First-principles data

## PtRu<sub>2</sub>CoSi<sub>4</sub> (No. 6)
SevenNet-0 (machine-learned potential) results
atomic volume: 13.5 Å^3/atom

## ZrHfO4 (I-4m2), +1.5% biaxial strain in the (001) plane
PBEsol results
electron band mass: 0.61 m_e

## wurtzite MgTe, (0001) plane strained biaxially by +1%
PBEsol results
electron band mass: 0.16 m_e

## B<sub>2</sub>Al<sub>2</sub>N<sub>3</sub>P (No. 6)
MACE-MPA-0 (machine-learned potential) results
ΔE<sub>f</sub>: -0.78 eV/atom

## ordered Ge<sub>0.25</sub>Si<sub>0.75</sub> (No. 115), (001) plane strained biaxially by -4.5%
PBEsol results
out-of-plane strain normal to (001): 3.634 %

## Zn<sub>3</sub>S<sub>2</sub>Se (No. 156)
optB88-vdW results
electron band mass: 0.14 m_e

## NaMgNiF<sub>6</sub> (No. 163)
PBE+U results
atomic volume: 11.7 Å^3/atom

## Ruddlesden-Popper Sr2ZrO4 (I4/mmm), -1.6% uniaxial strain along [001]
GLLB-SC results
theoretical energy gap: 6.11 eV

## Nb<sub>2</sub>CN (No. 156), (0001) plane strained biaxially by +3%
PBE results
N(E) within ~0.2 eV of E<sub>F</sub>: 0.583 states/eV per atom
mean carrier speed at the Fermi energy: 4.444 10⁵ m/s

## La2SSe2 (P-6m2), -1% biaxial strain in the (10-10) plane
PBE+D4 results
strain energy: 1.461 meV atom⁻¹
average in-plane normal stress (+ tensile, − compressive): -0.696 GPa

## FeAl (No. 221), (001) plane strained biaxially by +0.8%
LDA results
N(E) within ~0.2 eV of E<sub>F</sub>: 1.025 states/eV per atom
mean carrier speed at the Fermi energy: 3.283 10⁵ m/s
degree of spin polarisation around E<sub>F</sub>: -73.72 %
maximum spin magnetic moment on a single atom: 0.756 μB
strain energy: 1.502 meV atom⁻¹
average in-plane normal stress (+ tensile, − compressive): 2.372 GPa
measured: unstrained FeAl (Pm-3m): ordered moment = 0 μB (for Fe)

## B2 GdAg
r2SCAN results
N(E) within ~0.2 eV of E<sub>F</sub>: 1.057 states/eV per atom
mean carrier speed at the Fermi energy: 4.250 10⁵ m/s
degree of spin polarisation around E<sub>F</sub>: 26.68 %
maximum spin magnetic moment on a single atom: 7.266 μB

## rutile TiO<sub>2</sub>
PBEsol+U results
theoretical min. direct gap: 2.052 eV
measured: smallest direct gap = 3.2 eV (rutile)

## Ag2BiSbO6 (R3)
LDA results
atomic volume: 13.4 Å^3/atom

## PbSi<sub>2</sub>C<sub>3</sub> (No. 156), at a pressure of 1.5 GPa
PBEsol results
a-axis length: 3.274 Å
unit-cell edge length c: 8.146 Å
calculated density: 6.574 g/cm3
nearest-neighbor distance averaged over all atoms: 1.923 Å
shortest C nearest-neighbour distance: 1.830 Å
largest C–ligand distance in the first coordination shell: 1.983 Å

## InGaCdO4 (R3m)
LDA results
atomic volume: 12.5 Å^3/atom

## ZrPtSi (F-43m), -1% biaxial strain in the (001) plane
PET-MAD-S 1.6+D3(BJ) (machine-learned potential) results
remark: without LO-TO splitting
highest-frequency Γ mode without LO–TO splitting: 290 cm⁻¹

## hexagonal WS<sub>2</sub>, (0001) plane strained biaxially by +1.5%
GFN1-xTB (tight binding) results
atomic volume: 17.5 Å^3/atom
measured: unstrained WS2 (P63/mmc): volume = 17.68 Å³/atom (diffraction)

## CoFe (No. 65)
PBEsol results
a-axis length: 2.789 Å
b lattice parameter: 4.001 Å
unit-cell edge length c: 3.956 Å
calculated density: 8.634 g/cm3
nearest-neighbor distance averaged over all atoms: 2.420 Å
shortest Co nearest-neighbour distance: 2.420 Å
measured: CoFe (wairauite, Pm-3m): density = 8.2 g/cm³

## CuAu-ordered GaP<sub>0.5</sub>As<sub>0.5</sub>
GFN1-xTB (tight binding) results
bulk elastic modulus: 63 GPa

## MgSnO2 (P4mm)
SevenNet-l3i5+D3(BJ) (machine-learned potential) results
atomic volume: 16.6 Å^3/atom

## beta-Ti
PBE results
N(E) within ~0.2 eV of E<sub>F</sub>: 2.145 states/eV per atom
mean carrier speed at the Fermi energy: 3.053 10⁵ m/s

## Ge2BiSbTe5 (R3m), at 6 GPa
rev-vdW-DF2 results
atomic volume: 27.5 Å^3/atom

## ordered SrHf<sub>0.5</sub>Ti<sub>0.5</sub>O<sub>3</sub> (No. 25), +3% equibiaxial strain in (001), other strain components zero
SCAN results
hole effective mass m<sub>h</sub>* harmonically averaged over directions: 1.517 m_e

## ScCd<sub>2</sub>NbO<sub>6</sub> (No. 123), with the lattice vectors of ScCd<sub>2</sub>VO<sub>6</sub>
PW91 results
remark: doubtful
N(E) within ~0.2 eV of E<sub>F</sub>: 0.018 states/eV per atom

## In (Im-3m)
PET-MAD-S 1.6 (machine-learned potential) results
atomic volume: 26.4 Å^3/atom
measured: In (I4/mmm): volume = 26.14 Å³/atom (diffraction)

## RuPt2NiSi2 (R-3m), at 20 GPa
LDA results
N(E) within ~0.2 eV of E<sub>F</sub>: 0.787 states/eV per atom

## RbC<sub>8</sub> (No. 191)
PBE+D3 results
atomic volume: 13.7 Å^3/atom

## antiperovskite Ti<sub>3</sub>AlN, uniaxial strain ε = -3% along [110]
PBE results
calculated density: 4.394 g/cm3
nearest-neighbor distance averaged over all atoms: 2.209 Å
shortest Al nearest-neighbour distance: 2.831 Å
largest Al–ligand distance in the first coordination shell: 2.929 Å
average lateral strain: 1.127 %

## AgAu<sub>2</sub>N (No. 123), (001) plane strained biaxially by -0.5%
PBE results
remark: doubtful: it includes the strain energy of another functional's geometry
strain energy: 6.201 meV atom⁻¹

## ordered In<sub>0.75</sub>Ga<sub>0.25</sub>Se (No. 156)
PET-OMAD-S+D3(BJ) (machine-learned potential) results
atomic volume: 26.3 Å^3/atom

## L10 PdNi (P4/mmm)
SevenNet-l3i5 (machine-learned potential) results
configurational energy (R-3m ordering taken as zero): -45.85 meV atom⁻¹